First-principles data

HSE gives cubic Ba$_3$MgO (Pm$\bar{3}$m, no. 221) (under biaxial strain of +2% in the (001) plane) a softest optical mode frequency at q = 0 (negative if unstable) of -74.50 cm-1.
r²SCAN gives trigonal Rb$_2$LiRhBr$_6$ (P$\bar{3}$m1, no. 164) a static k value of 7.7.
PBEsol+DMFT predicts that monoclinic Na$_2$TiCrSe$_4$ (P2/m, no. 10) has a maximum dynamically screened moment of a d shell in the paramagnetic state of 3.491 μ_B and a largest instantaneous d-shell moment m$_{inst}$ of 3.673 μ_B.
PET-MAD-S 1.6 (machine-learned potential) gives monoclinic LaY$_3$Pd$_4$O$_{10}$ (Pm, no. 6) (under biaxial strain of +2.4% in the (001) plane) a cell volume per atom of 13.2 Å³ per atom.
AM05 gives trigonal Ga$_8$P$_4$As$_3$Sb (P3m1, no. 156) an E$_f$ of -0.30 eV atom⁻¹.
HSE gives monoclinic RbNaGe$_2$H$_6$ (Pm, no. 6) (same cell size and shape as KNaGe$_2$H$_6$) a calculated smallest valence-to-conduction band gap at the same k-point of 2.927 eV.
MACE-MPA-0 (machine-learned potential) gives cubic RuCoGaGe (F$\bar{4}$3m, no. 216) (remark: without LO-TO splitting) a highest optical phonon frequency at Γ of 198 cm-1.
r²SCAN gives tetragonal Ti$_4$PtLi (P4/mmm, no. 123) an a of 3.057 Å, a lattice constant c of 10.75 Å, a volumetric mass density of 6.502 g/cm3, a mean nearest-neighbour (NN) spacing of 2.773 Å, a shortest Ti–neighbor distance in the first coordination shell of 2.718 Å and a d$_{max}$ from Ti to its first coordination shell of 3.384 Å.
GGA-PBEsol predicts that hexagonal Nb$_2$Se$_3$Te (P$\bar{6}$m2, no. 187) (remark: doubtful: it includes the strain energy of another functional's geometry) has an E$_f$ of -0.75 eV atom⁻¹.
DFT-LDA predicts that InAl5N4As2 (R3) (+2.4% biaxial strain in the (0001) plane) has an average electronic part of the relative permittivity of 7.324 and an orientationally averaged refractive index in the long-wavelength limit of 2.706.
optB88-vdW predicts that monoclinic InCu$_3$O$_2$ (P2, no. 3) (remark: doubtful: it includes the strain energy of another functional's geometry) has an E$_f$ of -0.58 eV atom⁻¹.
GGA-PBEsol gives Zr4CN3 (I4/mmm) a cell volume per atom of 12.0 Å³ per atom.
GGA-PBEsol predicts that hexagonal hafnium monosulfide (HfS) (P6$_3$/mmc, no. 194) (remark: without LO-TO splitting) has a highest optical phonon frequency at Γ of 335 cm-1.
r²SCAN predicts that Ni6TaSb (Cmmm) has a softest optical mode frequency at q = 0 (negative if unstable) of 90.35 cm-1.
HSE gives cubic SrAlF$_6$ (Fm$\bar{3}$m, no. 225) (same cell size and shape as CaAlF$_6$) an average DOS within approximately ±0.2 eV of the Fermi level of 1.311 states/eV per atom.
r²SCAN gives orthorhombic CsKNaLiTe$_2$ (Pmm2, no. 25) a cell volume per atom of 36.1 Å³ per atom.
r²SCAN predicts that monoclinic In$_2$AlGaP$_2$Sb$_2$ (Cm, no. 8) has a softest optical mode frequency at q = 0 (negative if unstable) of 43.84 cm-1.
HSE gives tetragonal SrCd$_2$PtPb (I4mm, no. 107) a bulk elastic modulus of 49 GPa.
PET-OMAD-S (machine-learned potential) gives tetragonal Y$_2$ZnAl (P4/mmm, no. 123) (remark: without LO-TO splitting) a highest optical phonon frequency at Γ of 236 cm-1.
GGA-PBEsol predicts that orthorhombic Cs$_2$GeP$_2$ (Ibam, no. 72) (under biaxial strain of -3.6% in the (100) plane) (remark: without LO-TO splitting) has a highest optical phonon frequency at Γ of 370 cm-1.
HSE gives orthorhombic SrCaRh$_2$Sn$_2$ (Imma, no. 74) an E$_f$ of -0.75 eV atom⁻¹.
HSE predicts that monoclinic Sr$_2$CdB$_2$O$_6$ (C2/m, no. 12) has a mean nearest-neighbour (NN) distance of strontium for a coordination number of 9 of 2.692 Å.
r²SCAN predicts that NbZn2Mg (P4/mmm) (on the lattice of NbZn2Al) has an in-plane ρλ product of 13.49 10⁻¹⁶ Ω m² and a ρλ along the c-axis of 19.63 10⁻¹⁶ Ω m².
GGA-PBEsol predicts that orthorhombic magnesium silicon arsenide (MgSiAs$_2$) (Pna2$_1$, no. 33) has an E$_f$ of -0.29 eV atom⁻¹.
optB88-vdW gives tetragonal CaAuMnSi$_2$ (I$\bar{4}$m2, no. 119) a cell volume per atom of 18.0 Å³ per atom.
r²SCAN+SOC predicts that Nb2Au3 (Immm) has a cell volume per atom of 17.3 Å³ per atom.
SevenNet-l3i5 (machine-learned potential) gives SC16 gallium arsenide (remark: without LO-TO splitting) a highest optical phonon frequency at Γ of 213 cm-1. Measurements on GaAs (F-43m) find a highest zone-centre phonon of 267.5 cm⁻¹ (zone-centre TO phonon).
optB88-vdW predicts that trigonal TlIrTe$_2$ (P$\bar{3}$m1, no. 164) has a Debye temperature Θ$_D$ from the average sound velocity of 167.0 K.
GGA-PBEsol gives tetragonal KLiSe (P4/nmm, no. 129) a cell volume per atom of 23.8 Å³ per atom. Measurements on it find a volume of 24.62 Å³/atom (diffraction).
PET-OMAD-S (machine-learned potential) gives GeSi4C (Cm) a cell volume per atom of 16.9 Å³ per atom.
r²SCAN+rVV10 predicts that rhombohedral BiAsSeTe$_2$ (R$\bar{3}$m, no. 166) has a cell volume per atom of 29.6 Å³ per atom.
r²SCAN+D3(BJ)-ATM+SOC gives CsMgAgS2 (Cmme) (-1.5% biaxial strain in the (010) plane) a strain energy E$_s$ of 2.092 meV atom⁻¹ and a mean in-plane stress σ$_∥$ (positive = tensile) of -0.848 GPa.